Simulation summary

Formula & Space group & Functional & Calculated band gap [eV] & measured \\
\hline
Cd2CSe2Br4 & P2/m & HSE06 & 2.27 & - \\
Ca₂KS₁₂Sr₂Ta₃ & I4̄2d & HSE06 & 3.35 & - \\
RbK2(SeO3)F & Cm & HSE06 & 6.08 & - \\
GeHKSi & P3̄m1 & G0W0 with spin-orbit coupling & 2.42 & - \\
KP₂S₆Sb & P2₁ & HSE06 & 3.11 & optical gap 2.9 eV (give or take 0.1, at room temperature, by diffuse reflectance, on a powder) \\
F₆KRbSi & F4̄3m & HSE06 & 9.70 & - \\
lanthanum yttrium sulfide & Pnma & HSE06 & 3.31 & LaYS3 (P21/m): band gap 2.0 eV (at an unstated temperature) \\
Br₆KV & R3̄ & r2SCAN+rVV10 & 0.56 & - \\
Br₄SeW & I4 & DD-r2SCANH with spin-orbit coupling & 2.55 & - \\
LuTiNbO6 & Cm & HSE06 & 5.07 & - \\
Ca₂Cd₃Mg & P6₃/mmc & PBEsol & 0.00 & - \\
TaWTe2 & P-6 & rev-vdW-DF2 & 0.00 & - \\
LaAcF6 & Fm-3m & r²SCAN & 5.13 & - \\
FO₃TeTl₃ & R3 & DD-r2SCANH with spin-orbit coupling & 3.66 & - \\
LuGeF7 & P21/c & PBE0 & 9.20 & - \\
titanium dioxide & Cmmm & r²SCAN & 2.08 & TiO2 (phase not stated): band gap 3.0 eV (bulk) \\